compound & symmetry & system & functional & remark & result & measured \\
\hline
Ni2Cu5 & C2/m & (001)-plane biaxial strain: +2.4% & PBEsol & - & a-axis length 8.473 Å; lattice parameter b 2.556 Å; c-axis lattice parameter 7.245 Å; theoretical density 9.231 g/cc; average nearest-neighbor distance 2.468 Å; min. Cu–1NN distance 2.465 Å & - \\
NaGaSi2O6 & C2/c & +2.25% strain applied along the [010] axis & PBE & - & a-axis length 9.683 Å; lattice parameter b 9.029 Å; c-axis lattice parameter 5.323 Å; theoretical density 3.679 g/cc; average nearest-neighbor distance 1.743 Å; min. Ga–1NN distance 1.956 Å & NaGaSi2O6 (clinopyroxene (beta, low-density form), C2/c): a = 9.544, b = 8.685, c = 5.266 Å (single crystal, 110 K, single-crystal XRD, on the paper's own axes) \\
In2Ga2PAs2Sb & Pmm2 & - & PBEsol & - & a-axis length 4.188 Å; lattice parameter b 8.392 Å; c-axis lattice parameter 5.939 Å; theoretical density 5.344 g/cc; average nearest-neighbor distance 2.503 Å; min. As–1NN distance 2.491 Å & - \\
MoAsBr & P-6m2 & - & rev-vdW-DF2 & - & a-axis length 3.184 Å; c-axis lattice parameter 13.59 Å; theoretical density 6.979 g/cc; average nearest-neighbor distance 2.623 Å & - \\
Ag2Se & I4/mmm & - & PBEsol & - & a-axis length 4.454 Å; c-axis lattice parameter 6.270 Å; theoretical density 7.868 g/cc; average nearest-neighbor distance 2.723 Å & Ag2Se (P212121): density = 8 g/cm³ \\
Pt3NiSi4 & Pm & -1% biaxial strain in the (001) plane & PBE & - & a-axis length 5.448 Å; lattice parameter b 3.535 Å; c-axis lattice parameter 6.004 Å; theoretical density 10.86 g/cc; average nearest-neighbor distance 2.388 Å; min. Ni–1NN distance 2.361 Å & - \\
TiGeSi2O8 & Immm & - & r²SCAN & - & a-axis length 5.593 Å; lattice parameter b 6.122 Å; c-axis lattice parameter 6.198 Å; theoretical density 4.768 g/cc; average nearest-neighbor distance 1.812 Å; min. O–1NN distance 1.790 Å & - \\
ordered Si0.5Sn0.5 & R3m & - & PBE & - & a-axis length 4.269 Å; c-axis lattice parameter 42.38 Å; theoretical density 4.374 g/cc; average nearest-neighbor distance 2.564 Å & - \\
ordered Zr0.5Hf0.5O2 & P4/mmm & - & PBEsol & - & a-axis length 3.574 Å; c-axis lattice parameter 5.054 Å; theoretical density 8.585 g/cc; average nearest-neighbor distance 2.186 Å & - \\
WGeSi & Pm & (001)-plane biaxial strain: -1% & PBE & - & a-axis length 4.611 Å; lattice parameter b 4.605 Å; c-axis lattice parameter 8.095 Å; theoretical density 11.00 g/cc; average nearest-neighbor distance 2.627 Å; min. Ge–1NN distance 2.622 Å & - \\
MoReS3Te & P3m1 & (0001)-plane biaxial strain: -1.5% & PBE+D3(BJ) & - & a-axis length 3.128 Å; c-axis lattice parameter 12.79 Å; theoretical density 7.751 g/cc; average nearest-neighbor distance 2.447 Å; min. Re–1NN distance 2.346 Å; first-shell Re bond distance (max.) 2.346 Å & - \\
C15b Laves phase MgCu4Sn & - & under 16 GPa pressure & PBE & - & a-axis length 6.818 Å; theoretical density 8.325 g/cc; average nearest-neighbor distance 2.544 Å; min. Sn–1NN distance 2.827 Å; first-shell Sn bond distance (max.) 2.952 Å; volume strain εV -11.28 % & MgCu4Sn (F-43m) at ambient pressure: a = 7.042 Å \\
AuInTe2 & P-6m2 & at 2 GPa & LDA & - & a-axis length 4.577 Å; c-axis lattice parameter 20.46 Å; theoretical density 7.609 g/cc; average nearest-neighbor distance 2.728 Å & - \\
ordered PtGe0.25Si0.75 & Pmn21 & (010)-plane biaxial strain: +2.4% & PBEsol & - & a-axis length 7.439 Å; lattice parameter b 5.816 Å; c-axis lattice parameter 5.765 Å; theoretical density 12.48 g/cc; average nearest-neighbor distance 2.430 Å; min. Ge–1NN distance 2.502 Å & - \\
ReSSe & - & nanosheet & PBEsol & - & a-axis length 3.070 Å; average nearest-neighbor distance 2.431 Å; thickness excluding van der Waals radii 3.436 Å & - \\
CdZnO2 & P-4m2 & +1.2% biaxial strain in the (001) plane & PBEsol & - & a-axis length 3.406 Å; c-axis lattice parameter 4.812 Å; theoretical density 6.240 g/cc; average nearest-neighbor distance 2.040 Å; min. O–1NN distance 1.989 Å; first-shell O bond distance (max.) 2.191 Å & - \\
Ta5TiC6 & Cmmm & -0.75% uniaxial strain along [100] & PBEsol & - & a-axis length 4.389 Å; c-axis lattice parameter 4.429 Å; theoretical density 13.21 g/cc; average nearest-neighbor distance 2.188 Å; average strain perpendicular to the loading direction 0.124 % & - \\
GaAlAsBi & I212121 & (001)-plane biaxial strain: +1% & r²SCAN & - & a-axis length 6.077 Å; lattice parameter b 6.083 Å; c-axis lattice parameter 11.82 Å; theoretical density 5.788 g/cc; average nearest-neighbor distance 2.551 Å; min. Al–1NN distance 2.485 Å & - \\
MnTe & I-4m2 & at 6 GPa & PBEsol & doubtful & a-axis length 4.313 Å; c-axis lattice parameter 5.589 Å & - \\
lanthanum copper oxyselenide & P4/nmm & (110)-plane biaxial strain: -0.5% & PBEsol & - & a-axis length 4.015 Å; c-axis lattice parameter 8.600 Å; theoretical density 7.126 g/cc; average nearest-neighbor distance 2.417 Å; min. Se–1NN distance 2.480 Å; first-shell Se bond distance (max.) 2.480 Å & unstrained LaCuOSe (P4/nmm): a = 4.067, c = 8.801 Å \\
β-iron monoboride & - & (001)-plane biaxial strain: +2% & PBE & - & a-axis length 5.552 Å; lattice parameter b 3.007 Å; c-axis lattice parameter 3.948 Å; theoretical density 6.717 g/cc; average nearest-neighbor distance 1.970 Å; min. B–1NN distance 1.808 Å & FeB (Pnma): a = 5.505 Å (powder XRD, on the paper's own axes); unstrained FeB (orthorhombic, Pnma): density = 6.73 g/cm³ (theoretical density) \\
lead nickel vanadate & R-3 & - & PBE+U & - & a-axis length 5.060 Å; c-axis lattice parameter 22.08 Å & - \\
ordered Sc0.75Al0.25N & P4/mmm & +2.4% strain applied along the [110] axis & PBEsol & - & a-axis length 3.142 Å; c-axis lattice parameter 8.671 Å; theoretical density 4.228 g/cc; average nearest-neighbor distance 2.107 Å; min. Sc–1NN distance 2.097 Å; first-shell Sc bond distance (max.) 2.273 Å & - \\
Hf2CoNi2Si4 & Imm2 & - & PBE & - & a-axis length 3.867 Å; lattice parameter b 6.504 Å; c-axis lattice parameter 11.15 Å; theoretical density 7.649 g/cc; average nearest-neighbor distance 2.404 Å & - \\
GeSi2O6 & C2 & +1.2% strain applied along the [100] axis & PBE & - & a-axis length 8.916 Å; lattice parameter b 4.997 Å; c-axis lattice parameter 5.561 Å; theoretical density 3.014 g/cc; average nearest-neighbor distance 1.645 Å; min. Si–1NN distance 1.627 Å & - \\
copper indium oxide & P4mm & under 3 GPa pressure & PBE & - & a-axis length 3.959 Å; c-axis lattice parameter 3.130 Å; theoretical density 7.120 g/cc; average nearest-neighbor distance 2.068 Å; min. Cu–1NN distance 1.989 Å; first-shell Cu bond distance (max.) 1.989 Å & - \\
Mo2S2SeTe & P3m1 & - & rVV10 & - & a-axis length 3.343 Å; c-axis lattice parameter 13.08 Å; theoretical density 6.069 g/cc; average nearest-neighbor distance 2.521 Å; min. Se–1NN distance 2.574 Å; first-shell Se bond distance (max.) 2.574 Å & - \\
Pb2HfSnO6 & I4mm & under 4 GPa pressure & PBEsol & - & a-axis length 5.752 Å; c-axis lattice parameter 8.197 Å; theoretical density 9.890 g/cc; average nearest-neighbor distance 2.124 Å; min. O–1NN distance 1.988 Å; first-shell O bond distance (max.) 2.125 Å & - \\
Ga4Se3S & P3m1 & +2% uniaxial strain along [1-100] & PBE+D3(BJ) & - & a-axis length 3.790 Å; c-axis lattice parameter 15.67 Å; theoretical density 4.727 g/cc; average nearest-neighbor distance 2.446 Å; min. Ga–1NN distance 2.396 Å; first-shell Ga bond distance (max.) 2.488 Å & - \\
BaGa2As2 & P21/c & - & PBE & - & a-axis length 7.625 Å; lattice parameter b 10.12 Å; c-axis lattice parameter 7.719 Å; theoretical density 5.274 g/cc; average nearest-neighbor distance 2.701 Å; conventional-cell β 115.6 ° & a = 7.495 Å (single crystal, single-crystal X-ray diffraction, on the paper's own axes); BaGa2As2 (phase not stated): density = 5.53 g/cm³ (200 K, calculated from X-ray cell) \\
Ba2ZrTiO6 & Fm-3m & - & PBEsol & - & a-axis length 8.146 Å; theoretical density 6.263 g/cc; average nearest-neighbor distance 2.170 Å & - \\
Hf2Zr2Si3Ge & Pm & - & PBEsol & - & a-axis length 5.273 Å; lattice parameter b 3.746 Å; c-axis lattice parameter 7.443 Å; theoretical density 8.405 g/cc; average nearest-neighbor distance 2.581 Å; conventional-cell β 110.7 ° & - \\